[HSE06] calcium metagermanate perovskite in Pnma, No. 62, Ni dopant on a Ge site (Ni_Ge), on 1 of 8 sublattice sites: calculated max. energy gap near EF = 2.702 eV, calculated gap between the highest occupied and lowest unoccupied levels = 2.702 eV
[LDA] K₂PtI₃Br in Amm2, No. 38 (remark: doubtful: it includes the strain energy of another functional's geometry): alloy formation enthalpy from the P4/mmm parent compounds K₂PtBr₄ and K₂PtI₄ = 1.137 meV/atom
[r2SCAN] Fe4Ni5 in I4/mmm, (100) surface, 15.0 Å film (remark: doubtful): spin polarization P close to the Fermi level = -58.20 %
[optB88-vdW] PtZn₃ (100) surface in Pmmn, No. 59, 8.7-Å-thick slab: E_vac − EF = 4.60 eV
[PET-OMAD-S (machine-learned potential)] LaCu2 in I41/amd (remark: doubtful: it relaxed to a cell whose proportions differ from the given one's by over 8%): average volume per atom = 20.3 A^3/atom [expt.: LaCu2 (P6/mmm): volume 20.76 Å³/atom (diffraction)]
[r2SCAN] LiAgAl₂S₄ in I4̄, No. 82, neutral missing Al atom (v_Al) (site 2 of 2), 32-site supercell, all Δμ = 0 relative to the elemental phases: formation enthalpy = 6.98 eV
[N12] SrCaGaSi in Amm2, neutral Si-on-Ga antisite, 28-atom cell: electronic density of states near the Fermi level (within about 0.4 eV) = 0.464 states/eV per atom
[r2SCAN+rVV10] Co₂Pd₃ in R3̄m, No. 166, neutral missing Pd atom (v_Pd) (next to 3 Co and 9 Pd), 35-atom simulation cell, Pd-rich chemical potentials (remark: doubtful: it includes the strain energy of another functional's geometry): formation enthalpy = 1.51 eV
[PBEsol] LaSm₃N₄ in Pm3̄m, No. 221: formation energy from the elements = -1.26 eV/atom
[PET-OMAD-S (machine-learned potential)] Cd₃PbSSeTe₂ in Fmmm, No. 69: formation energy from the elements = -0.35 eV/atom
[LDA] V₆FeIr in Pm3̄, No. 200, neutral N interstitial (Nᵢ), 32-site supercell, all Δμ = 0 relative to the elemental phases (remark: doubtful: it includes the strain energy of another functional's geometry): formation enthalpy = -1.54 eV
[BLYP] Fe4CoGa in P4/mmm: electronic density of states near the Fermi level (within about 0.4 eV) = 0.843 states/eV per atom, spin polarization P close to the Fermi level = -42.64 %, largest atomic spin magnetic moment = 2.595 μ_B